DFT results

formula & symmetry & method & V/N [Å3/atom] & experimental value \\
\hline
cubic Nb$_6$Co$_{16}$Si$_7$ & Fm-3m, no. 225 & r2SCAN meta-GGA & 12.0 & - \\
orthorhombic K$_2$NaGaAs$_2$ & Ibam, no. 72 & r2SCAN meta-GGA & 27.3 & volume = 27.31 Å³/atom (diffraction) \\
chalcopyrite CuGaS2 & I-42d & r2SCAN meta-GGA & 18.6 & volume = 18.75 Å³/atom (diffraction) \\
zinc-blende BeS & F-43m & r2SCAN meta-GGA & 14.4 & - \\
CdIn5O8 & F-43m & r2SCAN meta-GGA & 14.0 & - \\
tetragonal Sr$_4$Tl$_2$N & I4$_1$/amd, no. 141 & r2SCAN meta-GGA & 30.0 & - \\
monoclinic MnMo$_2$S$_4$ & C2/m, no. 12 & r2SCAN meta-GGA & 17.1 & - \\
Li4Mn3Fe3Sb2O16 & P1 & r²SCAN+U & 10.5 & - \\
monoclinic Al$_2$Te$_2$Se & Cc, no. 9 & r²SCAN+rVV10 & 29.9 & - \\
orthorhombic Y$_3$Co & Pnma, no. 62 & r2SCAN meta-GGA & 26.4 & - \\
monoclinic Li$_3$BiO$_4$ & P2/c, no. 13 & r2SCAN meta-GGA & 10.2 & - \\
Sb(N3)Cl4 & P21/c & r²SCAN+rVV10 & 22.5 & - \\
rhombohedral CaCrF$_6$ & R-3, no. 148 & r²SCANh & 14.3 & volume = 14.54 Å³/atom (diffraction) \\
orthorhombic Hg$_2$BeTe$_3$ & Cmc2$_1$, no. 36 & r²SCAN+rVV10 & 29.8 & - \\
Mn3Al2B2 & Cmmm & r2SCAN meta-GGA & 10.9 & - \\
triclinic lithium aluminum molybdate & P-1, no. 2 & HSE06 hybrid DFT & 12.6 & volume = 12.83 Å³/atom (diffraction) \\